DFT results

optB88-vdW predicts that 1T-TaS2 ([11-20] axis strained by +3.6%, remaining dimensions unchanged) (remark: without LO-TO splitting) has a maximum zone-center phonon frequency (no LO-TO splitting) of 359 cm^-1. Experimentally, unstrained TaS2 (2H, P63/mmc) has a highest zone-centre phonon of 400 cm⁻¹ (Raman spectroscopy).
HSE06 predicts that BaInO6I in No. 149 has a lowest optical-branch frequency at the BZ center (negative for an imaginary mode) of 93.27 cm^-1.